Calculated properties

Formula; Symmetry; System; Functional; Result; observed
Sb4Se3S3; P21/m; -; hybrid DFT (HSE06); calculated electronic band gap 1.5 eV; Sb4Se3S3 (alloy, Pnma): band gap = 1.33 eV (nanostructure, optical absorption)
BaSi4O9; P-6c2; -; hybrid DFT (HSE06); "calculated smallest valence-to-conduction band separation at the same k-point 6.40 eV; density 3.80 g/cm3; energy relative to competing phases 25 meV/atom"; -
chalcopyrite BeSiAs2; -; temperature: 300, mass of: As, mass: 31.0; Boltzmann equation in r²SCAN+rVV10, with As's mass set to 31; "wave-like tunneling fraction of the lattice thermal conductivity at 300 K from the Boltzmann transport equation in r2SCAN with the mass of one element altered 0.32 %; relative weight of four-phonon processes in the scattering of heat-conducting phonons at 300 K after changing the mass of one atomic species (r2SCAN Boltzmann transport) 6.4 %; mean free path above which phonons carry half of the heat at 300 K (Boltzmann transport equation, r²SCAN, altered mass for one element) 861.2 nm; lattice thermal conductivity along the a axis at 300 K from the Boltzmann transport equation in r2SCAN with the atomic mass of one element changed 109.81 W/(m K); b-axis lattice thermal conductivity at 300 K (BTE, r2SCAN) with the atomic mass of one element changed 109.81 W/(m K); lattice thermal conductivity along the c axis at 300 K (BTE, r2SCAN, one element's mass modified) 108.97 W/(m K)"; -
ordered Mg0.25Zn0.75O; Cm; -; hybrid DFT (HSE06); calculated electronic band gap 3.1 eV; Mg0.25Zn0.75O (alloy, wurtzite, P63mc): band gap = 3.8 eV (film, 300 K, optical absorption)
CuTaS3; Pnma; -; DFT (r2SCAN); "density 5.69 g/cm3; energy relative to competing phases -43 meV/atom; cohesive energy 5.04 eV/atom"; -
ordered Ge0.5Si0.5O2; I-4; -; DFT (r2SCAN); "lattice thermal conductivity along the a axis at 300 K from the Boltzmann transport equation with r2SCAN 13.17 W/(m K); κ_ph(300 K) parallel to b from the Peierls–Boltzmann equation at the r²SCAN level 13.17 W/(m K); lattice thermal conductivity along the c axis at 300 K (BTE, r2SCAN) 8.99 W/(m K); phonon mean free path at 50% cumulative lattice thermal conductivity at 300 K (BTE, r2SCAN) 20.0 nm; isotropic average of the lattice thermal conductivity tensor at 300 K without isotopic disorder (phonon Boltzmann equation, r2SCAN meta-GGA) 11.88 W/(m K); relative weight of four-phonon processes in the scattering of heat-conducting phonons at 300 K (r2SCAN Boltzmann transport) 40.3 %"; -
Sc2Ir6B; Fm-3m; (111) surface; DFT (r2SCAN); γ_surf 2.6 J m-2; -
weberite strontium pyroantimonate; -; -; DFT (r2SCAN); net magnetic moment μ 0.0 μB per atom; -